Calculated properties

| Formula | Space group | System | Functional | Remark | Result | experiment |
|---|---|---|---|---|---|---|
| Ca2LaYGa2O8(12-1) surface | P21/m, #11 | - | r²SCAN | - | surface energy per unit area 1.11 J m⁻² | - |
| Gd4V3O4Se5 | R-3m, #166 | - | r²SCAN | - | theoretical band gap 1.22 eV | - |
| orthorhombic stannous tungstate | - | - | DFT-LDA | - | bulk modulus B 94 GPa | bulk modulus 73.6 GPa (synchrotron powder XRD in a diamond-anvil cell) |
| BaAg7FeV7F48 | Cm | - | r²SCAN | the magnetic order is undecided | maximum local moment m_max 3.45 μ_B; magnetisation μ_0M 0.05 T; magnetic energy difference ΔE = E_other − E_FM (lowest-energy other order) 0.0 meV per magnetic atom | - |
| Cu4TaW3O16 | P1, #1 | - | r²SCAN | - | shear modulus G 62 GPa; Young modulus 161 GPa | - |
| hexagonal InGaO3 | P63/mmc, #194 | - | r²SCAN | - | ρ 6.69 g/cc; energy relative to competing phases -2 meV/atom; cohesive energy (E_coh) 4.69 eV/atom | - |
| Th2GeSe(100) surface | I41/amd, #141 | - | r2SCAN+rVV10 | - | work function φ 3.14 eV | - |
| Ta2CS2 (tantalum carbosulfide) | P-3c1, #165 | - | r2SCAN+rVV10 | - | ρ 8.86 g/cc; energy relative to competing phases 22 meV/atom; cohesive energy (E_coh) 7.18 eV/atom; D(E_F) 0.27 per eV per atom | - |
| Ca2NiSi3 | Fddd, #70 | - | r²SCAN | - | ρ 3.11 g/cc; energy relative to competing phases 7 meV/atom; cohesive energy (E_coh) 4.41 eV/atom; D(E_F) 0.40 per eV per atom | - |
| NaTa7Nb2C9 | P4/mmm, #123 | - | r²SCAN | - | shear modulus G 127 GPa; Young modulus 316 GPa | - |
| Mg3Ni3Al2(11-23) surface | R-3m, #166 | no spin | r²SCAN | - | surface energy per unit area 1.60 J m⁻² | - |
| NaMg2GaTe4 | I-4 | - | r2SCAN+rVV10 | - | volume 33.6 Å³/atom | - |
| Ti2ReAl(100) surface | Fm-3m, #225 | - | GGA-PBEsol | - | surface energy per unit area 2.57 J m⁻² | - |
| La4Pd6O19(310) surface | I23, #197 | - | r²SCAN | - | surface energy per unit area 1.43 J m⁻² | - |
| HfTiIr2 | P4/mmm, #123 | - | r²SCAN | - | E_f -0.93 eV/atom | - |
| CuPt-ordered InGaP2 | R3m, #160 | carriers: electrons | PBEsol, with the gap widened to HSE06's | - | electronic dielectric constant with a scissor shift to the HSE06 band gap 9.4; static dielectric constant ε_0 with a scissor correction to the HSE06 gap 12.1 | - |
| Mg3BeTe4 | I-42m, #121 | - | G0W0@r2SCAN (with r2SCAN's spin-orbit coupling added) | - | theoretical G0W0+SOC direct band gap 3.71 eV; theoretical offset of the smallest direct gap above the band gap in G0W0 with SOC 0.00 eV | - |
| Ca3Mg21Mn4O32(110) surface | Cmmm, #65 | - | r2SCAN+U | - | surface energy per unit area 1.01 J m⁻² | - |
| LiBiO3 | Pnna | - | r²SCAN | - | volume 12.2 Å³/atom | - |
| TlCa5Ge9O24 | P1, #1 | - | r²SCAN | - | volume 11.8 Å³/atom | - |
| Sr2Pd6Si | R-3m, #166 | H interstitial | r²SCAN | - | H binding energy (one added atom) 0.20 eV; relaxation volume Ω_rel of an interstitial hydrogen atom 5.2 Å3; Δμ_tot of the cell upon incorporation of a single H atom 0.00 μ_B | - |
| Ca4N2Se | Fd-3m, #227 | - | r2SCAN+rVV10 | - | bulk modulus B 62 GPa | - |
| Na2CuV2O8 | P21, #4 | - | r2SCAN+U | - | bulk modulus B 35 GPa | - |
| Cd2SeS | P213, #198 | - | r2SCAN+rVV10 | - | magnetic moment per atom 0.00 μB per atom | - |
| Na3Li4SrAg2Mg2Te8 | Pm, #6 | - | r²SCAN | - | volume 28.9 Å³/atom | - |
| Ra7Ba25O32(10-11) surface | R-3m, #166 | - | r²SCAN | - | surface energy per unit area 0.39 J m⁻² | - |
| PbGd12In3O24(0001) surface | R-3, #148 | - | r²SCAN | - | surface energy per unit area 1.20 J m⁻² | - |
| Sc4Cr5MoO24 | P21212, #18 | - | r2SCAN+rVV10 | - | E_f -2.47 eV/atom | - |
| Mo2CuZn2Ga | C2/m, #12 | - | r²SCAN | - | theoretical band gap 0.00 eV | - |
| Ba2La5As3S4 | I4/mmm, #139 | - | r²SCAN | - | E_f -2.16 eV/atom | - |
| Mg2CrWO6 | P1, #1 | - | r2SCAN+U | - | magnetic moment per atom 0.00 μB per atom | - |
| LiBa24Sb6I29 | P1, #1 | - | HSEsol | - | theoretical band gap 0.51 eV | - |